Simulation summary

- CrMoO6 (P21/c): r2SCAN (remark: without LO-TO splitting) ω_max(Γ) 1099 cm-1
- SiO2 (Cc): r2SCAN (remark: without LO-TO splitting) ω_max(Γ) 1209 cm-1; vs observed: SiO2 (P42/mnm): highest zone-centre phonon 966.2 cm⁻¹ (Raman)
- HfO2 (P42/nmc): r2SCAN (remark: without LO-TO splitting) ω_max(Γ) 676 cm-1; vs observed: HfO2 (monoclinic, P21/c): highest zone-centre phonon 774 cm⁻¹ (highest Raman-active mode, Raman spectroscopy)
- Sb8Se3S9 (P-1): HSE06+D3 (remark: without LO-TO splitting) ω_max(Γ) 343 cm-1